{"formula": "BaGaN", "sg": "P4/nmm", "xc": "MACE-MPA-0 (machine-learned potential)", "remark": "doubtful: the cell is unstable against strain in DFT", "second-order elastic constant C11 [GPa]": 56.89, "second-order elastic constant C12 [GPa]": 22.78, "second-order elastic constant C13 [GPa]": 21.28, "second-order elastic constant C33 [GPa]": 115.2, "second-order elastic constant C44 [GPa]": -17.81}
{"formula": "Mg2TiO4", "sg": "P-3m1", "case": "+3% shear, axes [1-100] and [0001]", "xc": "DFT-PBEsol", "remark": "without LO-TO splitting", "highest Γ-point phonon frequency [cm⁻¹]": 758, "expt.": "unstrained Mg2TiO4 (alloy, Fd-3m): highest zone-centre phonon 728 cm⁻¹ (Raman spectroscopy)"}
{"formula": "Zn2InN", "sg": "P63/mmc", "xc": "r²SCAN+D3(BJ)", "formation energy [eV per atom]": 0.17}
{"formula": "1T-HfS2", "sg": "P-3m1", "case": "+1.5% shear, axes [1-100] and [11-20]", "xc": "r²SCAN0", "computed E_g^dir [eV]": 3.719}
{"formula": "C49 TiSi2", "case": "biaxial ε_∥ = -1%, (100) plane", "xc": "AM05", "density of states N(E) averaged over approximately E_F ± 0.2 eV [states/eV per atom]": 0.260, "energy difference ΔE with respect to the unstrained lattice [meV per atom]": 2.418, "⟨σ_∥⟩ (tension positive) [GPa]": -2.814}
{"formula": "NbIrZn", "sg": "P-62m", "xc": "DFT-HSE06", "computed bandgap energy [eV]": 0.00}
{"formula": "Pt5Au", "sg": "P4/mmm", "xc": "DFT-r2SCAN", "cell volume per atom [A^3/atom]": 15.6}
{"formula": "monoclinic Cu2SnS3", "case": "pressurized to 9 GPa", "xc": "DFT-PBEsol", "lowest zone-center optical phonon frequency (negative if imaginary) [cm⁻¹]": 38.98}
{"formula": "Li3Lu2ScTe6", "sg": "P-31m", "xc": "rMS-RPBEl", "harmonic average of the effective mass of holes over crystal directions [m_0]": 0.302, "energy relative to the composition-weighted average of LiLuTe2 and LiScTe2 in their P-3m1 forms [meV per atom]": 2.088}
{"formula": "AlSCl", "sg": "P3m1", "case": "+1.5% [1-100] uniaxial strain", "xc": "DFT (LDA)", "energy difference ΔE with respect to the unstrained lattice [meV per atom]": 0.992, "stress along the uniaxial loading direction (positive for tension) [GPa]": 1.213}
{"formula": "wolframite NiWO4", "case": "biaxial ε_∥ = -2%, (001) plane", "xc": "PBEsol0", "remark": "not the ground state", "computed bandgap energy [eV]": 3.96, "expt.": "unstrained NiWO4 (monoclinic wolframite, P2/c): band gap 3.0 eV (powder, 300 K, optical absorption)"}
{"formula": "Y6AlGaN2", "sg": "Fm-3m", "xc": "vdW-DF-cx", "cell volume per atom [A^3/atom]": 21.2}
{"formula": "ZrRhAl2", "sg": "P4/mmm", "xc": "DFT-PBEsol", "bulk elastic modulus [GPa]": 146}
{"formula": "HP-Bi2O3", "sg": "P31c", "case": "biaxial ε_∥ = +1.6%, (0001) plane", "xc": "DFT-r2SCAN", "remark": "without LO-TO splitting", "highest Γ-point phonon frequency [cm⁻¹]": 563}
{"formula": "AgCuHgSiS4", "sg": "I-4", "xc": "DFT-r2SCAN", "remark": "doubtful", "harmonic average of the effective mass of holes over crystal directions [m_0]": 0.440}
{"formula": "ZnTl2Se4", "sg": "I-42m", "xc": "PET-MAD-S 1.6 (machine-learned potential)", "bulk elastic modulus [GPa]": 32}
{"formula": "TaNb2Al", "sg": "P4/mmm", "xc": "PET-OMAD-S (machine-learned potential)", "remark": "without LO-TO splitting", "highest Γ-point phonon frequency [cm⁻¹]": 291}
{"formula": "Si2CSn", "sg": "Fmm2", "case": "under biaxial strain of +3% in the (010) plane, other dimensions fixed", "xc": "DFT-PBEsol", "computed bandgap energy [eV]": 0.00}
{"formula": "Cs3CuF6", "sg": "P-1", "xc": "DFT-HSE06", "formation energy [eV per atom]": -2.39}
{"formula": "MgYIr2Ga2", "sg": "P-3m1", "xc": "r²SCAN+rVV10", "computed bandgap energy [eV]": 0.00}
{"formula": "CsAg2YCl6", "sg": "R-3", "xc": "r²SCAN+SOC", "remark": "doubtful", "harmonic average of the effective mass of holes over crystal directions [m_0]": 3.619}
{"formula": "V8Se3S", "sg": "I4mm", "xc": "optB88-vdW", "computed bandgap energy [eV]": 0.00}
{"formula": "ThNF", "sg": "R-3m", "case": "biaxial ε_∥ = +0.75%, (0001) plane", "xc": "DD-RSH-CAM", "computed E_g^dir [eV]": 4.251, "expt.": "unstrained ThNF (R-3m): band gap 3.0 eV (approximate experimental value)"}
{"formula": "MgP2O6", "sg": "P-31m", "case": "cell parameters taken from MgAs2O6", "xc": "r²SCAN0", "computed E_g^dir [eV]": 7.204}
{"formula": "KPbTlBr6", "sg": "P312", "xc": "r²SCAN+rVV10", "electron band mass [m_0]": 0.79}
{"formula": "Ga2TeS", "sg": "P63mc", "case": "at 3 GPa", "xc": "PET-OMat-S+D3(BJ) (machine-learned potential)", "cell volume per atom [A^3/atom]": 23.7}
{"formula": "CsBi2F7", "sg": "Cmmm", "case": "-0.75% [001] uniaxial strain", "xc": "DFT-HSE06", "lowest zone-center optical phonon frequency (negative if imaginary) [cm⁻¹]": -47.22}
{"formula": "ordered Na0.75Li0.25Cl", "sg": "Imm2", "xc": "DFT-PBEsol", "cell volume per atom [A^3/atom]": 25.0}
{"formula": "Ni4HgSb", "sg": "C2/m", "xc": "AM05", "density of states N(E) averaged over approximately E_F ± 0.2 eV [states/eV per atom]": 0.730}
{"formula": "Hg7S2Se3Te2", "sg": "R3m", "xc": "DFT-r2SCAN", "cell volume per atom [A^3/atom]": 30.2}
{"formula": "MoRu3RhAl3", "sg": "Amm2", "xc": "DFT-HSE06", "computed bandgap energy [eV]": 0.00}
{"formula": "Sc2Hf2O7", "sg": "C2/m", "xc": "r²SCAN+D3(BJ)-ATM", "lowest zone-center optical phonon frequency (negative if imaginary) [cm⁻¹]": 34.03, "orientationally averaged electronic relative permittivity ε_r,∞": 3.746, "n_avg (long-wavelength limit, mean over directions)": 1.935}